HSE06 hybrid DFT run on monoclinic RbBS3 (space group P2_1/c), potassium-on-rubidium substitution, 1 in every 8 substituted finished: calculated widest gap near the Fermi level = 3.483 eV, calculated gap between filled and empty levels = 3.483 eV
HSE06 hybrid DFT run on Zn6SSe5 (space group Pmm2) finished: calculated widest gap near the Fermi level = 2.421 eV, calculated gap between filled and empty levels = 2.421 eV
SG4 run on BaSb2B2O7 (space group R32) finished: calculated widest gap near the Fermi level = 2.288 eV, calculated gap between filled and empty levels = 2.288 eV
HSEsol run on Ag2Cr3TaS8 (space group R-3m) finished: calculated widest gap near the Fermi level = 0.517 eV, calculated gap between filled and empty levels = 0.517 eV, largest spin moment on one atom = 3.010 μB
HSE06 hybrid DFT run on In7GaP7As (space group Pm), neutral V_In (site 6 of 7), periodic cell with 32 atoms (remark: doubtful: the run may have ended in a false, metastable or unconverged electronic or spin state) finished: calculated widest gap near the Fermi level = 1.085 eV
DFT (PBEsol) run on Mg2Cd3Te5 (space group Cm), In substituting for Cd (site 1 of 3), 1 in 9 finished: calculated widest gap near the Fermi level = 1.049 eV, calculated gap between filled and empty levels = 0.000 eV; vs lab value: Cd0.6Mg0.4Te (alloy, F-43m): band gap = 2.35 eV (film, 5 K)
r2SCAN meta-GGA run on Y3ScO6 (space group R-3), vanadium replacing Y, 1-in-12 replacement (remark: doubtful) finished: calculated widest gap near the Fermi level = 2.092 eV
optPBE-vdW run on InGaAl2O6 (space group R3m), Zn_Ga, 1-in-4 replacement finished: calculated widest gap near the Fermi level = 2.470 eV, calculated gap between filled and empty levels = 0.000 eV
vdW-DF2 run on Mg4Zn4S5Se3 (space group P3m1) finished: calculated widest gap near the Fermi level = 1.565 eV, calculated gap between filled and empty levels = 1.565 eV
r2SCAN meta-GGA run on MgZn5O6 (space group Pm), Ag substituting for Zn (site 3 of 5), 1 in 10 finished: calculated widest gap near the Fermi level = 0.810 eV, calculated gap between filled and empty levels = 0.000 eV
HSE06 hybrid DFT run on PbSnS2 (space group P-1), neutral S_Sn, periodic cell with 32 atoms (remark: doubtful: the cells may differ in a second way, such as a distortion that only some of them made, so their differences needn't come from the stated change) finished: calculated widest gap near the Fermi level = 0.536 eV, calculated gap between filled and empty levels = 0.536 eV; vs lab value: undoped PbSnS2 (Pnma): optical gap = 1.05 eV
r2SCAN meta-GGA run on SnGe2STe2 (space group P3m1), neutral V_Sn, periodic cell with 24 atoms finished: calculated widest gap near the Fermi level = 0.880 eV, calculated gap between filled and empty levels = 0.000 eV
HSE06 hybrid DFT run on CdZn3STe3 (space group Pmm2), Sb substituting for Te (next to 2 Cd and 2 Zn), 1 in 12 (remark: doubtful) finished: calculated widest gap near the Fermi level = 0.409 eV, net spin moment of the cell = 1 μB
HSE06 hybrid DFT run on 21R-SiC (space group R3m), In substituting for Si (site 5 of 7), 3.57% In finished: calculated widest gap near the Fermi level = 2.023 eV, calculated gap between filled and empty levels = 0.000 eV; vs lab value: undoped SiC (21R, R3m): band gap = 2.86 eV (4.2 K, indirect, exciton gap (exciton binding energy not added))
HSE06 hybrid DFT run on RaCa2Sb2 (space group P-3m1), Te_Sb, 1-in-12 replacement finished: calculated widest gap near the Fermi level = 1.812 eV, calculated gap between filled and empty levels = 0.000 eV
r²SCAN+rVV10 run on BaZrGeO5 (space group C2/c), neutral H_i, periodic cell with 32 atoms finished: calculated widest gap near the Fermi level = 4.359 eV, calculated gap between filled and empty levels = 0.000 eV
RS-DDH run on In2GaN3 (space group Cc) finished: calculated widest gap near the Fermi level = 1.248 eV, calculated gap between filled and empty levels = 1.248 eV
EV93 run on Si2CN4 (space group Aea2), Pt_Si, 12.5% Pt-doped (remark: doubtful) finished: calculated widest gap near the Fermi level = 1.506 eV
PBEsol+D3 run on Mg2HgS3 (space group Fdd2) finished: calculated widest gap near the Fermi level = 1.854 eV, calculated gap between filled and empty levels = 1.854 eV
DFT-LDA run on Ga2Al3AsSb4 (space group P1), P_Sb (site 2 of 4), 1-in-12 replacement finished: calculated widest gap near the Fermi level = 0.379 eV, calculated gap between filled and empty levels = 0.379 eV
r2SCAN meta-GGA run on YSc5InN7 (space group Cm), neutral V_N (site 7 of 7), periodic cell with 28 atoms finished: calculated widest gap near the Fermi level = 1.081 eV, calculated gap between filled and empty levels = 0.000 eV
HSE06 hybrid DFT run on BaAgSbSe3 (space group P21/m), Pb_Sb, 1-in-4 replacement finished: calculated widest gap near the Fermi level = 1.429 eV, calculated gap between filled and empty levels = 0.000 eV
GW (G0W0@r²SCAN) run on Li2ClBr (space group I-42d) finished: calculated widest gap near the Fermi level = 8.071 eV, calculated gap between filled and empty levels = 8.071 eV
revPBE0 run on HgZn3Te4 (space group Pm), neutral V_Te (site 3 of 4), periodic cell with 32 atoms finished: calculated widest gap near the Fermi level = 2.321 eV, calculated gap between filled and empty levels = 2.321 eV